Simulation summary

TaNb2C3 (P-6m2), +2.4% biaxial strain in the (0001) plane by DFT-PBEsol → electronic density of states near the Fermi level (within about 0.4 eV) 0.439 states/eV per atom, strain energy per atom 25.35 meV per atom, avg. in-plane stress (+ = tension) 12.37 GPa
HfWO4 (Pc) by PW91 → electronic density of states near the Fermi level (within about 0.4 eV) 0.340 states/eV per atom
Sc5PtSb3 (P63/mcm), +3% equibiaxial strain in (0001) by LAK → electronic density of states near the Fermi level (within about 0.4 eV) 0.823 states/eV per atom
RuB2-type osmium diboride by DFT (LDA) → electronic density of states near the Fermi level (within about 0.4 eV) 0.223 states/eV per atom
Al2Ir (P4/mmm) by TPSS → electronic density of states near the Fermi level (within about 0.4 eV) 0.331 states/eV per atom
W2MoO9 (P4/mmm) by DFT-PBE → electronic density of states near the Fermi level (within about 0.4 eV) 0.092 states/eV per atom
CrN (I4/mmm), -1.2% biaxial strain in the (001) plane by DFT-PBEsol → electronic density of states near the Fermi level (within about 0.4 eV) 0.653 states/eV per atom, maximum local spin moment 2.000 Bohr magnetons [measured: unstrained CrN (orthorhombic antiferromagnetic, Pnma): ordered moment = 2.36 μB (for Cr, neutron diffraction)]
Ti6AlSiC4 (P-6m2), +3% equibiaxial strain in (0001) by DFT (LDA) (remark: doubtful: the average over energy may be far from the value at the Fermi level itself, and can even change the other way) → electronic density of states near the Fermi level (within about 0.4 eV) 0.327 states/eV per atom
TaWMo2N4 (Pmm2) by DFT-PBEsol → electronic density of states near the Fermi level (within about 0.4 eV) 0.470 states/eV per atom
PdPt2Co3O6 (C2/m), at p = 16 GPa by r²SCAN+rVV10 → electronic density of states near the Fermi level (within about 0.4 eV) 0.177 states/eV per atom
tungsten triselenide (WSe3) (P6/mmm) by DFT-PBE → electronic density of states near the Fermi level (within about 0.4 eV) 0.743 states/eV per atom, relative energy E_rel (reference: P4/ncc structure) 241.9 meV per atom
TaNbC2 (P-6), +2.4% biaxial strain in (0001), no Poisson relaxation by DFT-PBEsol → electronic density of states near the Fermi level (within about 0.4 eV) 0.550 states/eV per atom, strain energy per atom 21.29 meV per atom, avg. in-plane stress (+ = tension) 11.20 GPa
W2Ti2SeSTe6 (Pm) by MS2 → electronic density of states near the Fermi level (within about 0.4 eV) 0.377 states/eV per atom
Li2FeO3 (C2/m) by DFT-PBEsol → electronic density of states near the Fermi level (within about 0.4 eV) 0.417 states/eV per atom, maximum local spin moment 1.681 Bohr magnetons
WTa3SSe7 (P3m1) by DFT-r2SCAN → electronic density of states near the Fermi level (within about 0.4 eV) 0.489 states/eV per atom
Ta3AlC2 (P63/mmc), -1.5% equibiaxial strain in (0001) by DFT-PBE → electronic density of states near the Fermi level (within about 0.4 eV) 0.167 states/eV per atom, strain energy per atom 9.610 meV per atom, avg. in-plane stress (+ = tension) -7.894 GPa
Lu2CoRu5B4 (Cmmm), +2% equibiaxial strain in (010) by DFT-PBEsol → electronic density of states near the Fermi level (within about 0.4 eV) 0.677 states/eV per atom, strain energy per atom 11.63 meV per atom, avg. in-plane stress (+ = tension) 7.352 GPa
Ti2NbCN2 (Amm2), -0.5% equibiaxial strain in (100) by r²SCAN+rVV10 → electronic density of states near the Fermi level (within about 0.4 eV) 0.363 states/eV per atom
Fe2PtPd9 (P4/mmm), same cell size and shape as Fe2PtNi9 by DFT-PBEsol → electronic density of states near the Fermi level (within about 0.4 eV) 0.941 states/eV per atom, spin polarisation in the vicinity of the Fermi level -14.06 %, maximum local spin moment 2.797 Bohr magnetons
CoIn3 (P42/mnm), +1.5% biaxial strain in (001), no Poisson relaxation by DFT-PBEsol → electronic density of states near the Fermi level (within about 0.4 eV) 0.464 states/eV per atom, strain energy per atom 5.650 meV per atom, avg. in-plane stress (+ = tension) 2.907 GPa
ZnAsS (Pnma) by DFT-PBEsol → electronic density of states near the Fermi level (within about 0.4 eV) 0.216 states/eV per atom
SbBP2 (P3m1), at p = 3 GPa by DFT-PBEsol → electronic density of states near the Fermi level (within about 0.4 eV) 0.291 states/eV per atom
ZrHfGe2S8 (Immm) by DFT-PBE → electronic density of states near the Fermi level (within about 0.4 eV) 0.205 states/eV per atom
SnCoO2 (Pmmm) by DFT-PBE (remark: doubtful) → electronic density of states near the Fermi level (within about 0.4 eV) 0.662 states/eV per atom
Si6CGe5 (P3m1), -0.8% equibiaxial strain in (0001) by GFN1-xTB (tight binding) → electronic density of states near the Fermi level (within about 0.4 eV) 0.098 states/eV per atom, strain energy per atom 1.689 meV per atom, avg. in-plane stress (+ = tension) -1.571 GPa
SnSiGe8C2 (Cm), +0.8% equibiaxial strain in (010) by DFT-PBEsol → electronic density of states near the Fermi level (within about 0.4 eV) 0.108 states/eV per atom, strain energy per atom 1.379 meV per atom, avg. in-plane stress (+ = tension) 1.450 GPa
IrGa3 (P42/mnm) by DFT-PBEsol → electronic density of states near the Fermi level (within about 0.4 eV) 0.204 states/eV per atom
GeSSe (C2) by DFT-r2SCAN (remark: doubtful) → electronic density of states near the Fermi level (within about 0.4 eV) 0.150 states/eV per atom
SnPb5C4Ge2 (P3m1) by DFT-PBE → electronic density of states near the Fermi level (within about 0.4 eV) 0.239 states/eV per atom
gallium bismide (GaBi) (P4/nmm) by DFT (LDA) (remark: doubtful) → electronic density of states near the Fermi level (within about 0.4 eV) 0.361 states/eV per atom
WMo3Te8 (Pm), +2% equibiaxial strain in (001) by PBE+rVV10L → electronic density of states near the Fermi level (within about 0.4 eV) 0.372 states/eV per atom, strain energy per atom 6.959 meV per atom, avg. in-plane stress (+ = tension) 2.389 GPa
Ti4Pt3NiSi8 (Pm), under uniaxial strain of -2% in the [001] direction by DFT-r2SCAN → electronic density of states near the Fermi level (within about 0.4 eV) 0.522 states/eV per atom